DFT results

Compound	Space group	Case	experiment	Method	Remark	Result
La2MoO6	I4_1/acd, #142	substitutional tungsten impurity at the molybdenum site, substitution level 1/4	La2MoO6 (I41/acd): optical gap 3.65 eV (at an unstated temperature, by reflection spectroscopy, on a powder)	HSE06 hybrid DFT	-	calculated largest eigenvalue gap in the neighborhood of the Fermi level 4.270 eV; calculated HOMO-LUMO gap 4.270 eV
hexagonal close-packed Ru	-	iron on a lattice site, substitution level 1/36	-	HSE06 hybrid DFT	-	substitutional energy 0.3 eV
CuC4N2H4Cl2	C2/m, #12	free-standing 2D crystal, number of layers: 1	-	HISS	-	electron affinity 3.8 eV
Ba5Bi2OTe	P4/mmm, #123	substitutional iodine impurity at the tellurium site, substitution level 1/4	-	r²SCAN+SOC	doubtful: it includes the strain energy of another functional's geometry	substitutional energy 0.6 eV